## CuNa₄F₅ (R3̄m, no. 166)
GGA-PBEsol results
cell volume per atom: 13.1 Å^3/atom

## BiLi₅O₄ (P2₁/m, no. 11)
r²SCAN results
cell volume per atom: 10.6 Å^3/atom

## Cr₂LiF₆ (R3, no. 146)
GGA-PBE results
cell volume per atom: 12.2 Å^3/atom

## AgF₂ (Pna2₁, no. 33)
r²SCAN results
cell volume per atom: 14.1 Å^3/atom
experiment: AgF2 (Pbca): volume = 13.59 Å³/atom (diffraction)

## GdI₂ (P6₃/mmc, no. 194)
r2SCAN+rVV10 results
cell volume per atom: 36.5 Å^3/atom

## Tb₃BO₆ (Cmc2₁, no. 36)
GGA-PBE results
cell volume per atom: 12.7 Å^3/atom

## Zr₂Mg₈As₃Se₇ (R3̄m, no. 166)
LDA results
cell volume per atom: 19.6 Å^3/atom

## Nb₂BiS₄ (P3̄m1, no. 164)
r2SCAN+rVV10 results
cell volume per atom: 19.9 Å^3/atom

## Tl₃CdCs (P4/nmm, no. 129)
r²SCAN results
cell volume per atom: 35.3 Å^3/atom

## TiCu₂Cl₆ (P3̄, no. 147)
r²SCAN results
cell volume per atom: 22.7 Å^3/atom

## B33 NiHf
r²SCAN results
cell volume per atom: 16.0 Å^3/atom

## K₂Cs (P6₃/mmc, no. 194)
r²SCAN results
cell volume per atom: 92.6 Å^3/atom
experiment: volume = 87.50 Å³/atom (diffraction)

## Cd₃AsI₃ (Amm2, no. 38)
r2SCAN+rVV10 results
cell volume per atom: 36.8 Å^3/atom

## Fe₂ZnO₄ (I4̄2d, no. 122)
r2SCAN+U results
cell volume per atom: 12.4 Å^3/atom
experiment: Fe2ZnO4 (Fd-3m): volume = 10.74 Å³/atom (diffraction)

## GaPd₄Fe₂Sb (R3̄m, no. 166)
r²SCAN results
cell volume per atom: 15.2 Å^3/atom

## GaCuLaBaO₅ (Cc, no. 9)
r²SCAN results
cell volume per atom: 14.5 Å^3/atom

## Mo₂Cu₃Cl₉ (Cm, no. 8)
r²SCAN results
cell volume per atom: 22.0 Å^3/atom

## Sr₂BC₃N₃ (Cm, no. 8)
HSE results
cell volume per atom: 17.0 Å^3/atom

## CrMnRbF₆ (Imma, no. 74)
GGA-PBE results
cell volume per atom: 16.4 Å^3/atom

## GaIn₂MnO₆ (R3m, no. 160)
r²SCAN results
cell volume per atom: 11.5 Å^3/atom

## AgSbO₃ (Im3̄, no. 204)
r²SCAN results
cell volume per atom: 12.0 Å^3/atom
experiment: AgSbO3 (Fd-3m): volume = 13.44 Å³/atom (298 K, diffraction)

## HgPtPd₄Gd₂ (Cmmm, no. 65)
r²SCAN results
cell volume per atom: 18.2 Å^3/atom

## PbS₂ (P3̄m1, no. 164)
r2SCAN+rVV10 results
cell volume per atom: 24.3 Å^3/atom

## OsNaO₃ (R3̄, no. 148), spin-restricted
r²SCAN results
cell volume per atom: 12.5 Å^3/atom